First-principles data

formula	method	computed direct band gap [eV]	measured
beryl (Be3Al2Si6O18)	HSE06	7.32	band gap = 8.9 eV (single crystal, 300 K, estimate from VUV reflection and luminescence excitation spectra)